First-principles data

| Compound | Space group | Case | Functional | Remark | Result | observed |
|---|---|---|---|---|---|---|
| Ni4GeSi | Pmn21, no. 31 | aluminum substituting for silicon (Al_Si), 1 in 4 | PBEsol | - | N(E) within ~0.4 eV of EF 0.444 states/eV per atom | - |
| tetragonal silver(I,III) oxide | - | (001) surface, 4.6 Å film | PBE | - | WF 5.40 eV | - |
| Na4OBr2 | I4/mmm, no. 139 | (001) surface, 21.8 Å film | LDA | doubtful: the cell may not be fully relaxed | valence band maximum below the vacuum level 4.47 eV | - |
| Bi2O2Se | I4/mmm | - | HSE06@PBE | - | calculated minimum direct band gap 2.055 eV | - |
| WMo7N8 | Pmm2 | P substituting for N (site 3 of 4), 12.5% P | PBEsol | - | N(E) within ~0.4 eV of EF 0.437 states/eV per atom | - |
| FeCoNi | Imm2, no. 44 | (010) surface, 5.3 Å film | PBEsol | - | magnetic moment 1.74 μB per atom | - |
| Ru2CoNi3Al6 | Cmmm, no. 65 | neutral aluminum on the nickel site (Al_Ni) (8-fold site), 36-atom cell, from the pure elements | PBE | - | formation energy E_f 1.42 eV | - |
| CeOS | P3m1, no. 156 | - | PBE+D3(BJ) | - | formation enthalpy -2.57 eV per atom | - |
| Lu2YN3 | Immm | (010) surface, 9.6 Å film | PET-MAD-S 1.6+D3(BJ) (machine-learned potential) | - | surface energy σ 1.62 J m-2 | - |
| fergusonite YNbO4 | C2/c | neutral Y vacancy, 24-atom cell | r2SCAN | - | mean radial displacement of the defect's first coordination shell (positive outward) 0.175 Å; maximum atomic displacement in the host lattice 0.342 Å | - |
| InGaPSb | Pmm2 | - | PBE | - | lattice constant a 4.253 Å; b-axis length 4.316 Å; cell length c 6.124 Å | - |
| Cd4GeSiO8 | P3m1, no. 156 | fluorine substituting for oxygen (F_O) (site 3 of 4), 6.25% F | PBEsol | - | lattice constant a 6.446 Å; cell length c 5.367 Å; average nearest-neighbor distance at the doped site 1.667 Å; atomic volume change ΔΩ/Ω0 2.483 % | - |
| Y2TiNiO6 | P21/c, no. 14 | - | r2SCAN+rVV10 | doubtful: it includes the strain energy of another functional's geometry | formation enthalpy -3.30 eV per atom | - |
| β-gallium(III) oxide | - | (110) surface, 9.0 Å film | PBEsol | doubtful: the cells may differ in a second way, such as a distortion that only some of them made, so their differences needn't come from the stated change | valence band maximum below the vacuum level 6.92 eV | - |
| CsRbClI | P4mm, no. 99 | neutral chlorine on the iodine site (Cl_I), 32-atom cell, from the pure elements | r2SCAN | - | formation energy E_f -0.81 eV | - |
| Ga6SeS5 | - | zinc substituting for gallium (Zn_Ga) (site 3 of 6) in a sheet, 1 in 18 | LDA | - | lattice constant a 3.606 Å; b-axis length 18.73 Å; distance between the outermost atomic planes 4.832 Å; average nearest-neighbor distance at the 4-coordinate dopant site 2.318 Å; ΔA_atom/A_atom 0.910 % | - |
| MnCr2O4 | I41md | neutral Mn-on-Cr antisite, 28-atom cell | PBEsol | - | calculated widest gap in the density of states around EF 0.273 eV; calculated energy gap between occupied and unoccupied states 0.273 eV | undoped MnCr2O4 (Fd-3m): band gap 2.5 eV (single crystal, 10 K, optical conductivity onset from reflectivity) |
| CuAlCr4S8 | I-4m2, no. 119 | neutral chromium vacancy (V_Cr), 28-atom cell | PBE | - | cell spin magnetic moment 18 μ_B; largest atomic spin magnetic moment 2.630 μ_B | - |
| CdSc2O4 | Fd-3m, no. 227 | - | r2SCAN | - | calculated widest gap in the density of states around EF 3.384 eV; calculated energy gap between occupied and unoccupied states 3.384 eV | - |
| RuIr | R-3m | (11-20) surface, 9.5 Å film | PET-OMAD-S (machine-learned potential) | - | surface energy σ 3.26 J m-2 | - |
| CdHg2Zn2Te5 | Cm, no. 8 | - | PET-OMat-S (machine-learned potential) | without LO-TO splitting | ω_max(Γ) 165 cm⁻¹ | - |
| TaNbC2 | - | (110) film, about 11 Å thick ({100} on the underlying cubic axes) | PBEsol | - | lattice constant a 4.431 Å; b-axis length 4.449 Å; average nearest-neighbor distance 2.167 Å; distance between the outermost atomic planes 9.041 Å | - |
| Cd2AsCl | P3m1 | (11-20) surface, 8.8 Å film | PBEsol | - | valence band maximum below the vacuum level 5.18 eV | - |
| Y2GeI2 | R-3m, no. 166 | neutral iodine vacancy (V_I), 35-atom cell | PBE+D3(BJ) | - | mean radial displacement of the defect's first coordination shell (positive outward) 0.138 Å; maximum atomic displacement in the host lattice 0.139 Å | - |
| BAlN2 | Pmn21, no. 31 | (010) surface, 5.0 Å film | r2SCAN | - | WF 4.70 eV | - |
| ZrTi3Si8 | Amm2, no. 38 | germanium substituting for silicon (Ge_Si) (next to 2 Si, 4 Ti and 2 Zr), 1 in 24 | PBEsol | - | energy of substitution 0.25 eV | - |
| GaBP2 | R3m, no. 160 | (11-20) surface, 7.0 Å film | HSE06@PBE | - | valence band maximum below the vacuum level 5.77 eV | - |
| InGaSSe | P63mc | sheet, 1 layer | HSE06@PBE | doubtful | EA 4.21 eV | - |
| L12 ZrIr3 | Pm-3m, no. 221 | (111) surface, 4.6 Å film | LDA | - | WF 4.46 eV | - |
| GaTeCl | Pnnm, no. 58 | neutral hydrogen interstitial (H_i), 24-atom cell, from the pure elements | revPBE+D3(BJ) | doubtful: it includes the strain energy of another functional's geometry | formation energy E_f 1.76 eV | - |
| Ti4Fe8Sn3C | Pm-3m | - | r2SCAN | - | incompressibility 213 GPa | - |
| LiRuF6 | R-3 | Ir substituting for Ru, 1 in 4 | PBE+U | doubtful | cell spin magnetic moment 7 μ_B; largest atomic spin magnetic moment 2.105 μ_B | - |